B2 CoFe in Pm-3m was studied in PET-OMat-S (machine-learned potential), where its cell volume per atom equals 11.5 A^3/atom. Measurements on it find a volume of 11.66 Å³/atom (diffraction).